DFT results

double perovskite strontium magnesium tungstate [I4/m, tetragonal], -1.2% biaxial strain in the (001) plane; GLLB-SC (remark: doubtful); conduction-band effective mass 1.78 m₀
rock salt titanium nitride; WC; density of states within about 0.2 eV of the Fermi energy 0.406 states/eV per atom; mean Fermi velocity ⟨v$_{F}$⟩ 7.258 10⁵ m/s
Co$_{3}$PdSi$_{8}$ [C2/m, monoclinic]; PET-OMat-S (machine-learned potential); bulk modulus B 143 GPa
wurtzite zinc sulfide [P6$_{3}$mc, hexagonal]; DFT-PBE; V/N 20.2 Å³/atom [experimental value: volume 19.81 Å³/atom (diffraction)]
L12 NbRu$_{3}$, at 10 GPa; DFT-PBE; density of states within about 0.2 eV of the Fermi energy 1.033 states/eV per atom; mean Fermi velocity ⟨v$_{F}$⟩ 5.228 10⁵ m/s
platinum [Fm$\bar{3}$m, cubic]; RPBE; V/N 15.8 Å³/atom [experimental value: volume 15.08 Å³/atom (diffraction)]
HgBi2 [Fmmm]; DFT (LDA); theoretical band gap 0.00 eV
BaCaHfZrO$_{6}$ [Pmmm, orthorhombic]; DFT-PBEsol; theoretical density 6.414 g/cm^3; mean NN distance 2.227 Å; unit cell dimension a 4.123 Å; unit-cell parameter b 5.837 Å; lattice parameter c 5.842 Å; mean distance between the calcium site and the 12 closest atoms 2.901 Å
antiperovskite Fe$_{3}$AlC; DFT (r2SCAN); density of states within about 0.2 eV of the Fermi energy 0.731 states/eV per atom; degree of spin polarisation around E$_{F}$ -17.82 %; maximum local spin moment 1.870 Bohr magnetons
ordered CoGe$_{0.25}$Si$_{0.75}$ [R3, rhombohedral], at 3 GPa; DFT-PBE; unit cell dimension a 6.292 Å; lattice parameter c 7.766 Å; theoretical density 7.345 g/cm^3; mean NN distance 2.325 Å; shortest bond length from Si to its first coordination sphere 2.312 Å; d$_{max}$ from Si to its first coordination shell 2.786 Å
Hf$_{3}$Nb$_{2}$O$_{10}$ [I4/mmm, tetragonal], +1.2% biaxial strain in the (001) plane; DFT (r2SCAN); E$_{strain}$ 5.737 meV per atom; direction-averaged in-plane stress σ$_{ip}$ (positive for tension) 7.506 GPa
S [Pm-3m]; DFT (r2SCAN); bulk modulus B 93 GPa [experimental value: S (orthorhombic, Fddd): bulk modulus 7.7 GPa]
Rb$_{2}$MnHgF$_{6}$ [Fm$\bar{3}$m, cubic]; vdW-DF-cx; maximum local spin moment 4.209 Bohr magnetons
ordered Ge$_{0.75}$Si$_{0.25}$ [Pmn2$_{1}$, orthorhombic], +0.75% uniaxial strain along [001]; GFN1-xTB (tight binding); V/N 23.8 Å³/atom
ordered Ge$_{0.5}$Si$_{2.5}$N$_{4}$ [I$\bar{4}$, tetragonal], +2% biaxial strain in the (110) plane; GFN1-xTB (tight binding); theoretical smallest valence-to-conduction band gap at the same k-point 3.432 eV
PbSn$_{4}$S$_{5}$ [I4/mmm, tetragonal]; DFT-PBE; lowest zone-center optical phonon frequency (negative if imaginary) -61.31 1/cm
FeB-type manganese monoboride [Pnma, orthorhombic], spins ferromagnetic; DFT-PBE; formation energy -0.51 eV atom⁻¹ [experimental value: MnB (Pnma): formation enthalpy -75.31 kJ/mol, or -0.3903 eV/atom (298 K)]
WMo$_{3}$SSe$_{7}$, two-dimensional crystal, +1% biaxial strain in its plane; LAK (remark: doubtful); hole effective mass (harmonic mean over directions) 0.532 m₀
CaCdI4 [P2/m]; PET-OMat-S+D3(BJ) (machine-learned potential); bulk modulus B 15 GPa
CdSnO$_{2}$ [P4/nmm, tetragonal], at 2 GPa; DFT (LDA); theoretical smallest valence-to-conduction band gap at the same k-point 1.285 eV
CsN$_{2}$ [I4/mmm, tetragonal]; DFT-PBE; theoretical band gap 0.00 eV
6H-silicon carbide [P6$_{3}$mc, hexagonal], started as P63mc (form 2); DFT (LDA) (remark: doubtful: it includes the strain energy of another functional's geometry); formation energy -0.30 eV atom⁻¹ [experimental value: formation enthalpy -65.2 kJ/mol, or -0.338 eV/atom (6H, 298 K)]
YTaIBr$_{7}$ [P1, triclinic]; r2SCAN+rVV10; conduction-band effective mass 1.62 m₀
alpha-HFeO$_{2}$, +2% biaxial strain in the (010) plane; DFT-PBE; magnetic moment per atom 0.00 Bohr magnetons per atom